When HfLa2CaO6 (R-3) is calculated with PBEsol, the strong optical absorption onset E_onset at 10 μm⁻¹ is 4.744 eV, the R(589 nm) is 14.77 %, the index of refraction n for 589 nm light is 2.249, the optical extinction coefficient at a wavelength of 589 nm is 0.000, the index of refraction n for 193 nm light is 2.517 and the optical extinction coefficient at a wavelength of 193 nm is 1.222.
When tetragonal double perovskite AuAgCs2Cl6 (uniaxial strain ε = +2.4% along [001]) is calculated with PBEsol (remark: without LO-TO splitting), the ω_max(Γ) is 326 cm^-1.
When AlHg5Ag4 (P4/mmm) is calculated with PBEsol, the DOS within ~0.2 eV of E_F is 0.285 states/eV per atom.
We ran HSE12s on CoTi (Pm-3m) (uniaxial strain ε = -3.6% along [111]) (remark: doubtful) and found that its DOS within ~0.2 eV of E_F is 0.325 states/eV per atom, its spin polarisation near the Fermi level is 47.88 % and its largest local spin magnetic moment μ_spin is 1.775 μB.
We ran PBEsol on V2AuCuAg4Te8 (I-4m2) and found that its formation energy from the elements is -0.13 eV per atom.
When Pt3Nb2 (I4/mmm) is calculated with SCAN (remark: doubtful: it includes the strain energy of another functional's geometry), the formation energy from the elements is -0.77 eV per atom.
We ran GFN1-xTB (tight binding) on Ti3O (R32) (at 2 GPa) and found that its DOS within ~0.4 eV of E_F is 3.066 states/eV per atom.
We ran HSE06 on Ni4Zr3Ge2Si2 (Immm) ((010)-plane biaxial strain: +1%) and found that its calculated band gap is 0.00 eV.
We ran PBEsol on BiAu2TlCl6 (R-3) (remark: doubtful: it relaxed to a cell whose proportions differ from the given one's by over 8%) and found that its calculated E_g^dir is 2.205 eV.
We ran PBEsol on CdCo6Mn5 (Cmmm) and found that its mean atomic volume is 11.5 Å³ per atom.
We ran r2SCAN on CuPd2Ta (I4/mmm) (remark: without LO-TO splitting) and found that its ω_max(Γ) is 222 cm^-1.
We ran PBEsol on W3Zr5 (P4/mmm) (at the lattice parameters of Ta5W3) and found that its DOS within ~0.2 eV of E_F is 1.410 states/eV per atom.
When Zr2AlC MAX phase (P63/mmc) is calculated with r2SCAN, the elastic modulus C33 is 240.6 GPa, the elastic modulus C44 is 95.00 GPa, the Poisson's ratio (Voigt–Reuss–Hill average) is 0.198, the polycrystalline P-wave velocity is 7.049 km/s, the shear sound speed (polycrystalline) is 4.324 km/s and the Debye characteristic temperature from elastic data is 548.3 K.
When Y3Al9N2 (P-3m1) is calculated with r2SCAN, the DOS within ~0.4 eV of E_F is 0.422 states/eV per atom.
Measurements on CaCO3 (calcite, R-3c) at ambient pressure find a density of 2.71 g/cm³ (298 K). When post-aragonite CaCO3 (Pmmn) (at 6 GPa) is calculated with r2SCAN, the cell parameter a is 4.907 Å, the cell parameter along the b axis is 4.718 Å, the unit cell dimension c is 4.253 Å, the calculated density is 3.376 g cm⁻³, the mean distance to the closest neighbouring atom is 1.510 Å and the shortest C–X distance (X in the first shell) is 1.279 Å.
When AsFI2 (Cm) is calculated with rev-vdW-DF2, the calculated density is 4.631 g cm⁻³, the mean distance to the closest neighbouring atom is 2.308 Å, the cell parameter a is 6.023 Å, the unit cell dimension c is 4.068 Å, the conventional unit cell angle β is 132.3 ° and the average distance from the I site to the atoms in its nearest-neighbour shell is 2.795 Å.
We ran r2SCAN on CsGeTaS5 (P-1) (+3.6% biaxial strain in the (001) plane) and found that its longest center-to-vertex distance in the Ta coordination polyhedron is 2.688 Å and its out-of-plane strain normal to (001) is -2.591 %.
When PbSnLa4O10 (P2/m) (uniaxial strain ε = +1.5% along [010]) is calculated with r2SCAN+rVV10, the electron effective mass m* is 0.45 m₀.
We ran HSE06 on SnIn3Ag8 (R3m) (+3% [0001] uniaxial strain, lateral dimensions fixed) and found that its calculated band gap is 0.00 eV.
We ran SevenNet-l3i5 (machine-learned potential) on Sr2Cu2ZrSe5 (C2/m) and found that its formation energy from the elements is -1.27 eV per atom.
We ran MACE-MPA-0 (machine-learned potential) on NiPtRh4 (Pm) and found that its formation energy from the elements is 0.04 eV per atom.
In the lab, unstrained IrV3 (Pm-3n) shows a volume of 13.70 Å³/atom (diffraction). We ran MACE-MPA-0 (machine-learned potential) on A15 IrV3 ((110)-plane biaxial strain: +2.4%) and found that its mean atomic volume is 13.8 Å³ per atom.
When Cu6Co3TiZr2 (Fmmm) ((001)-plane biaxial strain: -0.8%) is calculated with r2SCAN, the cell parameter a is 4.976 Å, the cell parameter along the b axis is 8.155 Å, the unit cell dimension c is 15.24 Å, the calculated density is 8.469 g cm⁻³, the mean distance to the closest neighbouring atom is 2.464 Å and the shortest Ti–X distance (X in the first shell) is 2.449 Å.
When FeCo (P-3m1) is calculated with PBEsol, the DOS within ~0.4 eV of E_F is 0.807 states/eV per atom, the spin polarisation near the Fermi level is -53.62 %, the isotropic shear modulus μ (Hill approximation) is 110.0 GPa, the modulus of elasticity (Hill average) is 283.9 GPa, the elastic modulus C11 is 402.6 GPa and the elastic modulus C12 is 159.1 GPa.
When Ag2CdSiSe3Te (Cm) is calculated with MACE-MPA-0 (machine-learned potential), the mean atomic volume is 28.1 Å³ per atom.
We ran PET-OMat-S (machine-learned potential) on AuMo2Se4 (Fd-3m) (remark: not the ground state) and found that its formation energy from the elements is -0.15 eV per atom.
When Ti4S4Se3Te (P3m1) is calculated with LDA, the DOS within ~0.4 eV of E_F is 0.411 states/eV per atom.
We ran PBEsol on GaMn3 (Pmm2) (remark: doubtful) and found that its total energy with respect to the P63/mmc structure is 12.45 meV atom⁻¹, its Poisson's ratio (Voigt–Reuss–Hill average) is 0.297, its polycrystalline P-wave velocity is 5.295 km/s, its shear sound speed (polycrystalline) is 2.846 km/s and its Debye characteristic temperature from elastic data is 418.2 K.
When TaGaBa4O8 (Cmmm) is calculated with r2SCAN (remark: doubtful), the directionally averaged hole effective mass (harmonic mean) is 1.442 m₀.
We ran GFN1-xTB (tight binding) on a 2D sheet of MoWS3Se (uniaxially strained in-plane by -1%, normal to a shortest lattice vector) and found that its electron effective mass m* is 0.53 m₀.
When FeMgO2 (Pmmm) is calculated with r2SCAN (remark: doubtful: it includes the strain energy of another functional's geometry), the formation energy from the elements is -2.11 eV per atom.
When Ga3BN3P (Cm) (under 9 GPa pressure) is calculated with WC, the DOS within ~0.2 eV of E_F is 0.029 states/eV per atom.